Computed values

Crystal	Symmetry	System	Theory	Remark	Result	measured
RbInPH	P63mc, #186	-	DFT (PBEsol)	-	electron band mass 0.12 m0	-
MgBeZn2S4	P3m1	-	r2SCAN meta-GGA	-	volume per atom 19.1 A^3/atom	-
Sc2Zn2Sn	Cmmm, #65	-	DFT (PBEsol)	-	longitudinal wave velocity of the polycrystalline aggregate 4.921 km s⁻¹; polycrystalline shear wave velocity 2.795 km s⁻¹; θD from the mean sound velocity 349.2 K	-
NiGe	P4/nmm, #129	-	HISS	-	lowest zone-centre optic mode frequency (negative when imaginary) 129.1 cm⁻¹	-
ZrNbMoP3	R3	on the lattice of TaNbMoP3	WC	-	mean density of states in a window of roughly ±0.2 eV centred on EF 0.196 states/eV per atom	-
IO2F	Cc, #9	(010) in-plane biaxial strain of +1%	DFT-LDA	-	calculated direct band gap 2.478 eV	-
Ca2AuP	Fm-3m	-	r2SCAN+D3(BJ)	-	harmonic average of the effective mass of holes over crystal directions 0.101 m0	-
Mn4GaAl	Cmmm, #65	(001) in-plane biaxial strain of -3.6%	PET-OMat-S (machine-learned potential)	without LO-TO splitting	ω_max(Γ) 417 cm⁻¹	-
In3GaTe2Se2	R3m, #160	-	r2SCAN+D3(BJ)	-	harmonic average of the effective mass of holes over crystal directions 0.258 m0	-
Rb2LaScS4	P-3m1, #164	-	HSE06 hybrid DFT	-	calculated band gap Eg 3.06 eV	-
Al5P3Sb2	R3m, #160	-	DFT (PBEsol)	-	θD from the mean sound velocity 385.6 K	-
Ga3Al3P4Bi2	Pmm2, #25	-	TASK	-	harmonic average of the effective mass of holes over crystal directions 0.228 m0	-
Cd2HgMg2S5	R3m, #160	-	MACE-MPA-0 (machine-learned potential)	-	enthalpy of formation -0.85 eV/atom	-
Li2Ge	Cmcm, #63	-	DFT (PBEsol)	-	enthalpy of formation -0.33 eV/atom	-
Mg2OS	Cm, #8	-	vdW-DF3-opt1	-	calculated direct band gap 2.206 eV	-
GaAs	-	+2% (110) biaxial strain, out-of-plane dimension fixed	DFT (PBEsol)	doubtful: the gap is so narrow that the bands may be crossed or inverted	calculated direct band gap 0.039 eV	unstrained GaAs (zincblende, F-43m): band gap = 1.43 eV
Ba2AgAs	R-3m, #166	-	DFT (PBEsol)	doubtful: two programs disagree under PBEsol	harmonic average of the effective mass of holes over crystal directions 1.371 m0	-
NbPdZn2	P4/mmm, #123	-	r2SCAN+SOC	-	mean density of states in a window of roughly ±0.2 eV centred on EF 0.397 states/eV per atom; average Fermi velocity 5.419 10⁵ m/s	-
Lu2S2Te	Immm, #71	-	DFT (PBEsol)	-	total (electronic + ionic) dielectric constant 15.7	-
Rb2AuLiSe2	C2/m, #12	-	evGW0@r2SCAN	-	calculated direct band gap 3.783 eV	-
NbS	P-6m2, #187	-	DFT (PBEsol)	-	volume per atom 15.2 A^3/atom	volume = 15.55 Å³/atom (diffraction)
La2YGa	P4/mmm, #123	-	DFT (PBEsol)	-	single-crystal elastic constant C33 84.88 GPa; single-crystal elastic constant C44 36.89 GPa; direction-averaged ωp 4.001 eV; ab-plane unscreened plasma frequency 4.032 eV; Drude ħω_p (c-axis component) 3.940 eV; directionally averaged resistivity–mean free path product 12.45 10⁻¹⁶ Ω m²	-
InB3P2As2	P3m1, #156	-	HSE06 hybrid DFT	-	enthalpy of formation -0.13 eV/atom	-
InAsO4	I41/amd	-	HSE06 hybrid DFT	-	electron band mass 0.26 m0	-